Computed values

monoclinic ZnMoO4 (space group P2/c, No. 13) by DFT (r2SCAN) -> volume 10.9 Å³ per atom [experiment: ZnMoO4 (P-1): volume 14.27 Å³/atom (diffraction)]
hexagonal TiRe3 (space group P63/mmc, No. 194) by DFT (r2SCAN) -> volume 15.0 Å³ per atom
Mg2AlSbN4 (space group Pmn21) by DFT (r2SCAN) -> volume 12.5 Å³ per atom
rock salt CsI by r2SCAN+rVV10 -> volume 56.5 Å³ per atom [experiment: CsI (Pm-3m): volume 47.62 Å³/atom (diffraction)]
rhombohedral Li2Mg3Si2 (space group R3m, No. 160) by LAK -> volume 18.0 Å³ per atom
alpha-B6O by DFT (r2SCAN) -> volume 7.3 Å³ per atom [experiment: volume 7.34 Å³/atom (diffraction)]
AgCuGa2O4 (space group P-6m2) by DFT (r2SCAN) -> volume 11.5 Å³ per atom
tetragonal CuGa3P2Se2 (space group P-4m2, No. 115) by r2SCAN+rVV10 -> volume 20.8 Å³ per atom
orthorhombic RbO2 (space group Immm, No. 71) by DFT (r2SCAN) -> volume 19.6 Å³ per atom [experiment: RbO2 (I4/mmm): volume 21.23 Å³/atom (diffraction)]
cubic La12Ni6Pb (space group Im-3, No. 204) by DFT (r2SCAN) -> volume 28.4 Å³ per atom
Li2SnSiS4 (space group I-42m) by r2SCAN+rVV10 -> volume 19.6 Å³ per atom
trigonal BaSr2MgSi2O8 (space group P-3m1, No. 164) by DFT (r2SCAN) -> volume 13.1 Å³ per atom
Ag2Al2Te3S (space group C2) by DFT (r2SCAN) -> volume 28.0 Å³ per atom
tetragonal Ti2NbPd (space group P4/mmm, No. 123) by DFT (r2SCAN) -> volume 16.4 Å³ per atom
trigonal Mg2SiO4 (space group P-3m1, No. 164) by DFT (r2SCAN) -> volume 10.4 Å³ per atom [experiment: Mg2SiO4 (Pnma): volume 10.37 Å³/atom (298 K, diffraction)]
ScCoNiSn (space group F-43m) by DFT (r2SCAN) -> volume 15.2 Å³ per atom